DFT results

Compound & Space group & Case & measured & Theory & Remark & Result \\
\hline
AgZnPO$_{4}$ (silver zinc phosphate) & I-4, #82 & - & AgZnPO4 (P21/c): volume = 14.08 Å³/atom (296 K, diffraction) & MACE-MPA-0 (machine-learned potential) & - & mean atomic volume 15.0 Å3/atom \\
ordered MgS$_{0.6}$Se$_{0.4}$ & Cm, #8 & - & - & HSE06 & - & mean atomic volume 24.1 Å3/atom \\
ordered HfTe$_{0.5}$Se$_{1.5}$ & Cm, #8 & - & - & MS2 & doubtful: it includes the strain energy of another functional's geometry & formation energy -1.23 eV/atom \\
Y2IrNi3 & R-3m & - & - & PBEsol & - & resistivity ρ at 300 K 38.7 uOhm cm \\
Mn$_{2}$OsSi & F-43m, #216 & - & - & PBEsol & not the ground state; without LO-TO splitting & ω$_{max}$(Γ) 334 cm⁻¹ \\
MgAg$_{2}$Te$_{2}$ & P-3m1, #164 & - & - & PBEsol & without LO-TO splitting & ω$_{max}$(Γ) 198 cm⁻¹ \\
RbScSe$_{2}$ & P-3m1, #164 & - & - & r²SCAN & - & formation energy -1.83 eV/atom \\
hexagonal mercury(II) oxide & - & - & HgO (Pnma): band gap = 1.9 eV (powder) & HSE06+D3 & doubtful: two programs disagree under rVV10 & computed E$_{gap}$ 2.68 eV \\
ordered BaEuIn$_{0.5}$Ga$_{1.5}$Al$_{2}$ & I4mm, #107 & - & - & PBEsol & - & net magnetic moment μ 1.17 μ_B/atom \\
Y2ScAl6 & P6/mmm & - & - & HSE06 & without LO-TO splitting & ω$_{max}$(Γ) 406 cm⁻¹ \\
TiCu & Cmmm, #65 & - & TiCu (P4/nmm): formation enthalpy = -22.2 kJ/mol (powder, calorimetry) & TPSS & - & formation energy -0.04 eV/atom \\
B20 PtAl & P213 & +1.6% biaxial strain in the (111) plane, other dimensions held & - & EAM (force field) & - & strain-induced change in total energy 6.978 meV per atom; average in-plane stress (tensile positive) 4.362 GPa \\
Ti$_{3}$O & R-3c, #167 & - & - & r²SCAN+SOC & - & DOS within ~0.2 eV of E$_{F}$ 0.502 states/eV per atom \\
calcium carbide-III & - & - & - & optB88-vdW & - & lowest Γ-point phonon frequency excluding acoustic modes (imaginary reported as negative) 88.08 cm⁻¹ \\
HfCu4Zn & F-43m & - & - & HSE06 & - & formation energy -0.13 eV/atom \\
RbRhTe$_{2}$ & R-3m, #166 & - & - & PBEsol & - & lowest Γ-point phonon frequency excluding acoustic modes (imaginary reported as negative) 63.09 cm⁻¹ \\
Hf$_{6}$NiPt & Pm-3, #200 & - & - & LDA & - & DOS within ~0.2 eV of E$_{F}$ 1.168 states/eV per atom \\
AlB$_{2}$ (aluminum diboride) & P6/mmm, #191 & - & - & M11-L & - & computed E$_{gap}$ 0.00 eV \\
MnGaP$_{2}$O$_{8}$ & C2, #5 & - & - & PBEsol & - & formation energy -2.07 eV/atom \\
ordered In$_{0.5}$Ga$_{0.25}$Al$_{0.25}$Sb & Amm2, #38 & - & - & PET-OMAD-S (machine-learned potential) & - & formation energy -0.09 eV/atom \\
HfGe$_{2}$N$_{4}$ & I-42d, #122 & - & - & r²SCAN+D3(BJ) & - & highest Γ-point phonon frequency of the simulation cell 829.1 cm⁻¹ \\
Ru$_{2}$Ni & I4/mmm, #139 & - & - & PBEsol & - & resistivity ρ at 300 K 11.2 uOhm cm \\
ZrTiPbN$_{2}$ & Cmcm, #63 & - & - & optB88-vdW & - & computed E$_{gap}$ 0.00 eV \\
Al3P2As & P3m1 & - & - & N12-SX & - & computed E$_{gap}$ 2.14 eV \\
ordered Cd$_{1.5}$Zn$_{0.5}$SnO$_{3}$ & C2, #5 & - & - & PBEsol & - & formation energy -1.07 eV/atom \\
Zn4HgSTe4 & R3m & - & - & PBEsol & - & formation energy -0.37 eV/atom \\
CsNaHgSe$_{2}$ & I-4m2, #119 & - & - & WC & - & Debye temperature Θ$_{D}$ from the average sound velocity 154.8 K \\
AuNi$_{2}$Zn & I-4m2, #119 & - & - & HISS & - & mean atomic volume 12.8 Å3/atom \\
Li2MgZnAs2 & P-4m2 & 1 + 1 superlattice & - & r²SCAN & - & harmonic average of the effective mass of holes over crystal directions 0.243 m_e \\
AgSbO2 & Pnma & - & - & PBEsol & - & lowest Γ-point phonon frequency excluding acoustic modes (imaginary reported as negative) 27.41 cm⁻¹; mean electronic dielectric constant ε$_{∞}$ 6.380; n$_{∞}$ (orientational average) 2.526 \\
TiWRu$_{6}$ & P4/mmm, #123 & - & - & PBEsol & - & mean atomic volume 13.9 Å3/atom \\
NaYSeTe & R3m, #160 & - & - & PET-MAD-S 1.6 (machine-learned potential) & - & G$_{VRH}$ 22.63 GPa; Hill-averaged Young's modulus 55.59 GPa; elastic stiffness constant C$_{11}$ 75.33 GPa; elastic stiffness constant C$_{12}$ 18.87 GPa; elastic stiffness constant C$_{13}$ 18.48 GPa; elastic stiffness constant C$_{33}$ 49.89 GPa \\